First-principles data

Al₂NP [No. 156], sheared by +6.75% between the [0001] and [11̄00] axes
functional: LDA
strain energy per atom: 9.722 meV/atom
τ: 3.041 GPa

PtSSe [P-1], P-1 order with 54% unlike pairs
functional: PET-OMAD-S (machine-learned potential)
remark: doubtful: it includes the strain energy of another functional's geometry
E_form: -0.41 eV atom⁻¹

CoNiAu2Sn4 [C2/m]
functional: WC
Debye temperature Θ_D from the average sound velocity: 250.8 K

antiperovskite Mn₃PdN [No. 221]
functional: GGA-PBEsol
remark: not the ground state
elastic stiffness coefficient c12: 116.4 GPa
elastic stiffness coefficient c44: 78.53 GPa

ordered InTe₀.₅Se₀.₅, 2D sheet, biaxial in-plane strain ε = +1.5%
functional: r²SCAN
remark: doubtful
electron affinity: 4.24 eV

InGa₃Se₂S₂ [No. 156], under uniaxial strain of +1.5% in the [11̄00] direction
functional: PBE+D3(BJ)
strain energy per atom: 1.363 meV/atom
applied uniaxial stress (σ > 0 for tension): 1.202 GPa

ordered W₀.₂₅Mo₀.₇₅N [No. 187]
functional: SevenNet-0 (machine-learned potential)
G_H: 106.7 GPa
Young's modulus (Voigt–Reuss–Hill average): 291.5 GPa
elastic stiffness coefficient c11: 496.4 GPa
elastic stiffness coefficient c12: 314.1 GPa
elastic stiffness coefficient c13: 227.9 GPa
elastic stiffness coefficient c33: 757.6 GPa

Li2HOI [Pnma]
functional: PBE+D3(BJ)
remark: doubtful
hole effective mass m_h* harmonically averaged over directions: 1.589 m_e

LaFeTe₃ [No. 221]
functional: AM05
magnetic moment: 0.58 μB per atom

SmPtGa₃ [No. 119]
functional: GGA-PBEsol
remark: not the ground state
electronic density of states near the Fermi level (within about 0.2 eV): 2.130 states/eV per atom
spin polarisation in the vicinity of the Fermi level: 78.86 %
largest atomic spin magnetic moment: 5.574 μ_B

YGaAlN₃ [No. 156]
functional: r²SCAN
remark: doubtful: the cell is unstable against strain in DFT
elastic stiffness coefficient c44: 80.77 GPa

wurtzite InSb
functional: WC
volume: 35.2 Å³/atom
observed: InSb (F-43m): volume = 33.98 Å³/atom (diffraction)

Lu₄O₃S₃ [No. 8]
functional: RPBE
remark: doubtful: it includes the strain energy of another functional's geometry
E_form: -2.59 eV atom⁻¹

beta-Si₃N₄ [No. 176], +1.6% equibiaxial strain in (112̄0)
functional: r2SCAN+D4
strain energy per atom: 8.216 meV/atom
half-trace of the in-plane stress tensor (compression negative): 7.835 GPa

InBNSb [No. 160]
functional: GGA-PBEsol
ρ_calc: 6.332 g/cc
mean nearest-neighbor separation: 1.888 angstrom
length of lattice vector a: 3.622 angstrom
cell length c: 18.10 angstrom
mean distance between the indium site and the 3 closest atoms: 2.226 angstrom

SnSi₃C₂Ge₂ [No. 25], +2.4% equibiaxial strain in (100)
functional: PBE+D3
calculated band-gap energy: 0.00 eV

Au2In3Sb [R3m], -1.5% biaxial strain in the (0001) plane
functional: GGA-PBEsol
electronic density of states near the Fermi level (within about 0.2 eV): 0.374 states/eV per atom
half-trace of the in-plane stress tensor (compression negative): -1.012 GPa

MgScGaO₄ [No. 160], -0.8% equibiaxial strain in (0001)
functional: GGA-PBEsol
calculated lowest direct bandgap: 3.306 eV

ordered Ga₀.₇₅Al₀.₂₅N [No. 6]
functional: PBE+D3(BJ)
hole effective mass m_h* harmonically averaged over directions: 0.541 m_e

Nb2CGe [P63/mmc], on the lattice of Nb2CIn
functional: SevenNet-0 (machine-learned potential)
lowest zone-center optical phonon frequency (negative if imaginary): 26.40 cm-1

Pb₂SnTiO₆ [No. 123]
functional: GGA-PBE
calculated band-gap energy: 1.69 eV

MgGa2Sb2 [R-3m]
functional: GGA-PBE
electronic density of states near the Fermi level (within about 0.2 eV): 0.156 states/eV per atom
G_H: 21.17 GPa
Young's modulus (Voigt–Reuss–Hill average): 54.71 GPa
elastic stiffness coefficient c11: 81.08 GPa
elastic stiffness coefficient c12: 27.93 GPa
elastic stiffness coefficient c13: 25.29 GPa

B2NP [R3m], +2.4% uniaxial strain along [0001], other dimensions held
functional: GFN1-xTB (tight binding)
remark: without LO-TO splitting
top zone-centre optical mode: 910 cm-1

ordered W₀.₅Mo₀.₅N [No. 51]
functional: LDA
remark: doubtful: the cells may differ in a second way, such as a distortion that only some of them made, so their differences needn't come from the stated change
electronic density of states near the Fermi level (within about 0.4 eV): 0.430 states/eV per atom
energy difference ΔE with respect to the Cm ordered configuration: 6.431 meV/atom